DFT results

When AlAs (F-43m) is measured, the shear modulus is 44 GPa, the Young's modulus is 116 GPa, the C11 is 119.9 GPa (zincblende), the C12 is 57.5 GPa (zincblende) and the C44 is 59.4 GPa (cubic, 298 K). zinc-blende AlAs was studied in optB86b-vdW, where its polycrystalline shear modulus in the Voigt-Reuss-Hill approximation equals 39.58 GPa, its E_Hill equals 99.88 GPa, its single-crystal elastic constant C11 equals 105.5 GPa, its single-crystal elastic constant C12 equals 52.04 GPa and its single-crystal elastic constant C44 equals 51.51 GPa. MgGeN2 [R3m] was studied in PBEsol+D3(BJ), where its polycrystalline shear modulus in the Voigt-Reuss-Hill approximation equals 66.52 GPa, its E_Hill equals 172.0 GPa, its single-crystal elastic constant C11 equals 256.1 GPa, its single-crystal elastic constant C12 equals 95.40 GPa, its single-crystal elastic constant C13 equals 59.68 GPa and its single-crystal elastic constant C33 equals 304.3 GPa. Within PET-MAD-S 1.6 (machine-learned potential), gallium aluminum antimonide (GaAlSb2) [P3m1] is found to have a polycrystalline shear modulus in the Voigt-Reuss-Hill approximation of 29.25 GPa, an E_Hill of 73.57 GPa, a single-crystal elastic constant C11 of 93.86 GPa, a single-crystal elastic constant C12 of 34.60 GPa, a single-crystal elastic constant C13 of 22.22 GPa and a single-crystal elastic constant C33 of 109.3 GPa. Within PBEsol, MgZnO2 [Pmm2] is found to have a polycrystalline shear modulus in the Voigt-Reuss-Hill approximation of 42.41 GPa and an E_Hill of 115.0 GPa. As measured, RbCdF3 (Pm-3m) has a shear modulus of 25.7 GPa (perovskite (cubic), 298 K, Hill average from single-crystal constants, ultrasonic pulse), a C11 of 109.6 GPa, a C12 of 37.3 GPa and a C44 of 20.4 GPa. Within r2SCAN, cubic perovskite RbCdF3 is found to have a polycrystalline shear modulus in the Voigt-Reuss-Hill approximation of 26.42 GPa, an E_Hill of 69.89 GPa, a single-crystal elastic constant C11 of 124.8 GPa, a single-crystal elastic constant C12 of 36.21 GPa, a single-crystal elastic constant C44 of 18.43 GPa and a highest Γ-point phonon frequency of the simulation cell of 509.3 cm⁻¹. indium yttrium aluminum nitride (InYAl2N4) [Cm] was studied in PET-OMAD-S (machine-learned potential), where its polycrystalline shear modulus in the Voigt-Reuss-Hill approximation equals 39.34 GPa, its E_Hill equals 108.1 GPa, its Poisson's ratio (Hill) equals 0.373, its longitudinal wave speed c_L in a polycrystal equals 6.346 km s⁻¹, its transverse wave speed c_T in a polycrystalline solid equals 2.852 km s⁻¹ and its Debye temperature Θ_D from the average sound velocity equals 402.6 K. Within CHGNet 0.3.0 (machine-learned potential), L10 PdFe (remark: doubtful: it relaxed to a cell whose proportions differ from the given one's by over 8%) is found to have a polycrystalline shear modulus in the Voigt-Reuss-Hill approximation of 18.89 GPa, an E_Hill of 53.87 GPa, a single-crystal elastic constant C11 of 139.3 GPa, a single-crystal elastic constant C12 of 107.7 GPa, a single-crystal elastic constant C13 of 113.8 GPa and a single-crystal elastic constant C33 of 136.8 GPa. Within PET-OMat-S (machine-learned potential), TaCo2Ni intermetallic [Pmm2] is found to have a polycrystalline shear modulus in the Voigt-Reuss-Hill approximation of 76.47 GPa, an E_Hill of 202.0 GPa, a Poisson's ratio (Hill) of 0.321, a longitudinal wave speed c_L in a polycrystal of 4.939 km s⁻¹, a transverse wave speed c_T in a polycrystalline solid of 2.537 km s⁻¹ and a Debye temperature Θ_D from the average sound velocity of 364.6 K. NbZrCN [P4/mmm] was studied in PET-OMAD-S (machine-learned potential), where its polycrystalline shear modulus in the Voigt-Reuss-Hill approximation equals 147.7 GPa, its E_Hill equals 372.1 GPa, its single-crystal elastic constant C11 equals 472.5 GPa, its single-crystal elastic constant C12 equals 218.4 GPa, its single-crystal elastic constant C13 equals 108.4 GPa and its single-crystal elastic constant C33 equals 513.9 GPa. Within SevenNet-l3i5 (machine-learned potential), Sr2HfSnO6 [P4/m] is found to have a polycrystalline shear modulus in the Voigt-Reuss-Hill approximation of 89.67 GPa, an E_Hill of 224.7 GPa, a single-crystal elastic constant C11 of 245.1 GPa, a single-crystal elastic constant C12 of 94.27 GPa, a single-crystal elastic constant C13 of 95.05 GPa and a single-crystal elastic constant C33 of 312.0 GPa. Within rev-vdW-DF2, WMoTe4 [P-6m2] is found to have a polycrystalline shear modulus in the Voigt-Reuss-Hill approximation of 32.03 GPa, an E_Hill of 75.94 GPa, a single-crystal elastic constant C11 of 129.6 GPa, a single-crystal elastic constant C12 of 28.64 GPa and a single-crystal elastic constant C13 of 11.83 GPa. In2GaP3 [Cm] was studied in MACE-MPA-0 (machine-learned potential), where its polycrystalline shear modulus in the Voigt-Reuss-Hill approximation equals 32.53 GPa, its E_Hill equals 84.67 GPa, its Poisson's ratio (Hill) equals 0.301, its Vickers hardness H_V from an empirical formula equals 4.912 GPa, its longitudinal wave speed c_L in a polycrystal equals 5.106 km s⁻¹ and its transverse wave speed c_T in a polycrystalline solid equals 2.723 km s⁻¹. Within PET-OMAD-S (machine-learned potential), K3SbS3 [R3c] is found to have a polycrystalline shear modulus in the Voigt-Reuss-Hill approximation of 10.39 GPa, an E_Hill of 25.73 GPa, a single-crystal elastic constant C11 of 41.38 GPa, a single-crystal elastic constant C12 of 15.84 GPa, a single-crystal elastic constant C13 of 10.10 GPa and a single-crystal elastic constant C33 of 14.96 GPa. Within PET-OMAD-S (machine-learned potential), Ag2LaPS4 [C2/m] is found to have a polycrystalline shear modulus in the Voigt-Reuss-Hill approximation of 24.56 GPa, an E_Hill of 65.81 GPa, a Poisson's ratio (Hill) of 0.340, a longitudinal wave speed c_L in a polycrystal of 4.263 km s⁻¹, a transverse wave speed c_T in a polycrystalline solid of 2.101 km s⁻¹ and a Debye temperature Θ_D from the average sound velocity of 262.4 K. PdHfO3 [R-3] was studied in PET-OMat-S (machine-learned potential), where its polycrystalline shear modulus in the Voigt-Reuss-Hill approximation equals 46.65 GPa, its E_Hill equals 126.3 GPa, its single-crystal elastic constant C11 equals 237.3 GPa, its single-crystal elastic constant C12 equals 152.4 GPa, its single-crystal elastic constant C13 equals 98.94 GPa and its single-crystal elastic constant C33 equals 167.7 GPa. Within PET-OMat-S (machine-learned potential), indium vanadium carbide (InVC2) [R3m] is found to have a polycrystalline shear modulus in the Voigt-Reuss-Hill approximation of 40.89 GPa, an E_Hill of 111.3 GPa, a single-crystal elastic constant C11 of 213.0 GPa, a single-crystal elastic constant C12 of 118.8 GPa, a single-crystal elastic constant C13 of 82.85 GPa and a single-crystal elastic constant C33 of 205.7 GPa.